ordered Sc0.25In0.75N in P-43m was studied in mBEEF, where its volume equals 15.4 Å³/atom.
Within revTPSS, BaMnGa2Ge in P4/mmm (+2.4% biaxial strain in the (100) plane) is found to have a density of states within about 0.2 eV of the Fermi level of 0.451 states/eV per atom.
Within HSE06+BSE, KRb2InF4 in Pm is found to have a binding energy of the lowest direct exciton of 1.272 eV, an energy of the lowest bright exciton of 3.226 eV and a refractive index at 589 nm with excitons of 1.918.
Within HSE06, LaAuSeTe in R-3m is found to have an energy of formation of -1.32 eV/atom.
Mg4BiSbAs2O12 in Amm2 was studied in DD-PBE0, where its calculated band gap equals 5.53 eV.
LiPbBi in P4/nmm was studied in PET-OMAD-S+D3(BJ) (machine-learned potential), where its energy of formation equals -0.27 eV/atom.
Within HSE06, La2Rh in R-3m (-0.8% biaxial strain in the (0001) plane) is found to have a density of states within about 0.2 eV of the Fermi level of 0.882 states/eV per atom, a mean Fermi velocity of 3.791 10⁵ m/s, an energy relative to the unstrained cell of 0.716 meV/atom and a mean in-plane stress, positive in tension of -0.500 GPa.
Cu3Si in Pm-3m was studied in HSE06, where its lowest optical phonon at the zone centre (negative if imaginary) equals 137.9 cm⁻¹.
MgSiO3 post-perovskite in Cmcm (+1.12% shear strain between [010] and [100]) was studied in HISS (remark: without LO-TO splitting), where its top optical phonon equals 866 cm-1. In experiments on unstrained MgSiO3 (R-3), the highest zone-centre phonon is 802 cm⁻¹ (powder, 293 K, Raman spectroscopy).
Within r²SCAN+SOC, TiTa2Ru3 in P4/mmm is found to have a volume of 15.3 Å³/atom.
NaIn3P2Te2 in P-4m2 was studied in PET-OMAD-S (machine-learned potential) (remark: doubtful: the cell is unstable against strain in DFT), where its elastic constant C11 equals 67.05 GPa, its elastic constant C12 equals 15.46 GPa, its elastic constant C13 equals 28.46 GPa, its elastic constant C33 equals 55.69 GPa and its elastic constant C44 equals -7.55 GPa.
IrCuAl2 in Cmme was studied in BEEF-vdW, where its energy of formation equals -0.66 eV/atom.
Ga4N2AsSb in P3m1 was studied in HSE06 (remark: without LO-TO splitting), where its top optical phonon equals 698 cm-1.
Hf2NbRh6Zn3 in Immm (-1.5% [010] uniaxial strain) was studied in PBEsol (remark: without LO-TO splitting), where its top optical phonon equals 226 cm-1.
Within M11-L, KYS2 in P-3m1 is found to have an onset of strong absorption (10 per μm) of 3.382 eV, a reflectance at 589 nm of 17.08 %, a refractive index at 589 nm of 2.409, an extinction coefficient at 589 nm of 0.000, a refractive index at 193 nm of 1.808 and an extinction coefficient at 193 nm of 1.572.
BP in P-6m2 (-1% [1-100] uniaxial strain) was studied in GFN1-xTB (tight binding), where its volume equals 15.8 Å³/atom. When unstrained BP (F-43m) is measured, the volume is 11.77 Å³/atom (diffraction).
ordered Cd0.5Mg0.5Se in P4/mmm (cell parameters taken from CdMgS2) was studied in PBEsol, where its density of states within about 0.2 eV of the Fermi level equals 0.130 states/eV per atom.
Within PBEsol, MoP in P-6m2 (-2% biaxial strain in the (11-20) plane) is found to have a lowest optical phonon at the zone centre (negative if imaginary) of 426.3 cm⁻¹, an electron-phonon coupling constant λ of 0.264 and an electrons' mean free path at 300 K of 11.46 nm.
Within PET-OMAD-S (machine-learned potential), Be4IrTl in F-43m is found to have an energy of formation of 0.00 eV/atom.
YSi2 in C2/m was studied in HSE12+SOC, where its volume equals 21.7 Å³/atom. In experiments on YSi2 (P6/mmm), the volume is 17.53 Å³/atom (diffraction).
Within HSE06, Rb2CdF2Br2 in I4/mmm is found to have a mean electron mass of 0.42 m_e.
Within PBEsol+D3, ordered Mg0.75Zn0.25Te in P-43m is found to have a calculated smallest direct gap of 1.687 eV.
MgMn6Se5Te2 in R3m was studied in PBEsol (remark: not the ground state), where its energy of formation equals -0.20 eV/atom.
Within SOGGA11, InAl7N5AsP2 in Pm is found to have a volume of 14.4 Å³/atom.